Computed values

formula	symmetry	method	shear modulus [GPa]	Young's modulus [GPa]	measured
monoclinic ZnScGaZrN4	Pc	r2SCAN	52	140	-
CrTh2N4	I4/mmm	PBEsol	130	331	-
Mg2TeSe	P-4m2	r2SCAN+rVV10	15	40	-
cubic La2CoGa6	Fm-3m	r2SCAN	43	108	-
tetragonal YFe2Ge2	I4/mmm	r2SCAN	58	148	-
tetragonal HfTcSb	I4/mmm	r2SCAN	49.6	131	-
MgCrF7	Imma	r2SCAN+U	17	40	-
monoclinic FeCo4Al	C2/m	r2SCAN	102	258	-
hexagonal Ti6Cr6Ge3SiSb2	P-6	PBEsol	70	183	-
AlB2-type hafnium diboride	P6/mmm	r2SCAN	253	572	shear modulus 228 GPa, Young's modulus 497 GPa (polycrystal)
tetragonal SrCrSb	P4/nmm	r2SCAN+rVV10	30	75	-
hexagonal Ti3Mn3SnGe2	P-62m	r2SCAN	53	136	-
CaMg7V6O14	R-3	r2SCAN+U	118	286	-
orthorhombic Ti2TaMn3Ge3	Amm2	r2SCAN	82	204	-
K2Nb5O9	P4/mmm	r2SCAN	109	277	-
TcRu3	P63/mmc	r2SCAN	206	514	-